Computed values

Crystal & Space group & System & Theory & Theoretical direct band gap [eV] & experimental value \\
\hline
Al1 Ga2 Sb3 & P3m1 & - & GW (G0W0 from PBE) & 0.854 & - \\
Na3 Se4 V1 & I-43m & - & DFT (PBEsol) & 0.540 & - \\
BN & Fmm2 & +1% biaxial strain in the (010) plane, other dimensions held & HSE06 hybrid DFT & 5.832 & BN (hexagonal (layered), P63/mmc): smallest direct gap = 6.42 eV (film, 300 K, photocurrent excitation spectroscopy) \\
zinc-blende boron monophosphide & F-43m & -0.75% uniaxial deformation along [111] & HSE06@PBE & 4.237 & BP (F-43m): smallest direct gap = 4.25 eV (film, photo- and electroreflectance) \\
cubic BAs & F-43m & at 10 GPa & GW (G0W0 from PBEsol) & 4.212 & BAs (zinc blende, F-43m) at ambient pressure: smallest direct gap = 4.12 eV (300 K, spectroscopic ellipsometry) \\
Föppl-structure dilithium peroxide & - & (11-20) biaxial strain, ε = +3% & GW (G0W0 from PBE) & 5.121 & unstrained LiO (P63/mmc): optical gap = 3.0 eV (powder, 295 K, UV/Vis diffuse reflectance) \\
AlBP2 & P-4m2 & - & HSE06@PBE & 1.463 & - \\
RbI (rubidium iodide) & Fm-3m & lattice parameters set to KI values & GLLB-SC & 7.463 & unstrained RbI (rocksalt, Fm-3m): band gap = 6.1 eV \\
zinc-blende beryllium telluride & - & - & DFT (PBE) & 3.643 & smallest direct gap = 4.1 eV (zinc blende, 300 K, optical reflection) \\
rock-salt strontia & Fm-3m & - & HSE06@PBE & 5.095 & smallest direct gap = 5.79 eV (NaCl type, single crystal, 2 K, direct gap at X point) \\
Ga1 In2 N3 & I4/mmm & - & r2SCAN meta-GGA & 1.366 & - \\
Be1 S2 Zn1 & P-4m2 & - & r2SCAN meta-GGA & 3.651 & - \\
Al2 Ga1 N3 & P3m1 & - & DFT (PBE) & 2.834 & Al2 Ga1 N3 (alloy, P63mc): band gap = 4.87 eV (film, optical transmittance and reflectance) \\
CaCd2As2 & P-3m1 & - & HSE06 hybrid DFT & 1.151 & - \\
Al1 Ga1 N2 & R3m & (0001) biaxial strain, ε = +1.6% & GW (G0W0 from PBE) & 3.844 & - \\
Hf1 O4 Sn1 & Cmmm & lattice parameters set to SnGeO4 values & PBE0@PBE & 5.930 & - \\
B1 strontium monotelluride & - & +3.6% biaxial strain parallel to (111), zero out-of-plane strain & GW (G0W0 from PBE) & 3.690 & unstrained SrTe (Fm-3m): smallest direct gap = 3.6 eV (optical spectroscopy) \\
NaLi2Sb & Fm-3m & - & DFT-LDA & 1.921 & - \\
rock-salt barium sulphide & Fm-3m & pressure: 4 GPa & GW (G0W0 from PBEsol) & 3.257 & BaS (NaCl type, Fm-3m) at ambient pressure: smallest direct gap = 3.94 eV (single crystal, 2 K, direct gap at X point) \\
α-Zr2N2S & - & - & HSE06@PBE & 2.786 & - \\
Si1 Sn1 & P63mc & (0001) biaxial strain, ε = +2.25% & PBE0 & 1.110 & - \\
PbSb2O6-type strontium metaantimonate & P-31m & - & PBE0@PBE & 5.672 & - \\
3C-SiC & F-43m & at 3 GPa & GLLB-SC & 5.622 & SiC (3C, F-43m) at ambient pressure: smallest direct gap = 6.0 eV (298 K) \\
NaPF6 (sodium hexafluorophosphate) & Fm-3m & (001) biaxial strain, ε = +3% & DFT-LDA & 7.030 & - \\